First-principles data

- rhombohedral ErOF: PBEsol volume 13 Å³ per atom
- Sc2OsPd (#123): LDA volume 16 Å³ per atom
- Ba3CaSn2O9 (P-3m1): vdW-DF2 volume 16 Å³ per atom
- Y2FeC (Immm), no spin: AM05 volume 20 Å³ per atom
- V3Cr4 (R-3), +1% uniaxial strain along [0001]: PBEsol volume 12 Å³ per atom
- C5H7N11O6 (#2), at a pressure of 0.5 GPa: HSE06+D3(BJ) volume 10 Å³ per atom [measured: C5H7N11O6 (P-1) at ambient pressure: volume = 9.97 Å³/atom (150 K, diffraction)]
- B4 MgS: MACE-MPA-0 (machine-learned potential) volume 23 Å³ per atom [measured: MgS (Fm-3m): volume = 17.61 Å³/atom (diffraction)]
- Mn5Cu (#65): MACE-MPA-0 (machine-learned potential) volume 12 Å³ per atom
- NaFeO6I (#149), at a pressure of 5 GPa: PBEsol+U (remark: doubtful) volume 12 Å³ per atom
- W6PtRh (#123), -1% [001] uniaxial strain: PET-OMat-S (machine-learned potential) volume 16 Å³ per atom
- CdSbO2F (#11), -1% [010] uniaxial strain: rev-vdW-DF2 volume 16 Å³ per atom
- FeSn4 (#124): MACE-MPA-0 (machine-learned potential) volume 23 Å³ per atom
- Ca2MnBiO6 (#12), -0.8% [010] uniaxial strain: MACE-MPA-0 (machine-learned potential) volume 13 Å³ per atom
- Sn5S7 (#164), (0001) plane strained biaxially by -0.8%: r2SCAN+rVV10 volume 23 Å³ per atom
- beta-Cr2N (P-31m): r2SCAN+rVV10 volume 9 Å³ per atom [measured: volume = 9.97 Å³/atom (diffraction)]
- YAuO2 (#194), (0001) plane strained biaxially by +1%: PBEsol volume 16 Å³ per atom
- Hf3GeO (#63), +1.2% [100] uniaxial strain: PBEsol volume 16 Å³ per atom
- W2TiMoTe8 (#156): rev-vdW-DF2 volume 26 Å³ per atom
- FeSi (#14), +1.6% [100] uniaxial strain: r2SCAN volume 11 Å³ per atom
- KReF6 (#225): PET-OMat-S (machine-learned potential) volume 24 Å³ per atom
- Ag2Ta2Se5S (#8): PBEsol volume 20 Å³ per atom
- Cd4CuO5 (#87): MACE-MPA-0 (machine-learned potential) volume 13 Å³ per atom
- Ba2UP2O10 (#12), (100) plane strained biaxially by +2.25%: r2SCAN+D3(BJ)-ATM volume 16 Å³ per atom [measured: unstrained Ba2UP2O10 (C2/m): volume = 15.35 Å³/atom (293 K, diffraction)]
- TiTaNbN3 (#156), at a pressure of 6 GPa: PET-OMat-S (machine-learned potential) volume 10 Å³ per atom
- Pb3Ge2Sn (#119): PET-MAD-S 1.6 (machine-learned potential) volume 34 Å³ per atom
- In4Al2NAs5 (P3m1), -1% biaxial strain in the (0001) plane: r2SCAN volume 24 Å³ per atom
- delafossite PtCoO2: PBEsol volume 10 Å³ per atom
- CSe2 (#136): PBEsol+D3 volume 28 Å³ per atom
- CdI2-type SiS2: r2SCAN+D3(BJ) volume 18 Å³ per atom [measured: SiS2 (I-42d): volume = 21.34 Å³/atom (diffraction)]
- LaAu4In2 (#139): PBEsol volume 21 Å³ per atom
- ZrSn2PtSe8 (#10), at a pressure of 1 GPa: rev-vdW-DF2 volume 24 Å³ per atom
- Ni2Co3 (#139): PBEsol volume 10 Å³ per atom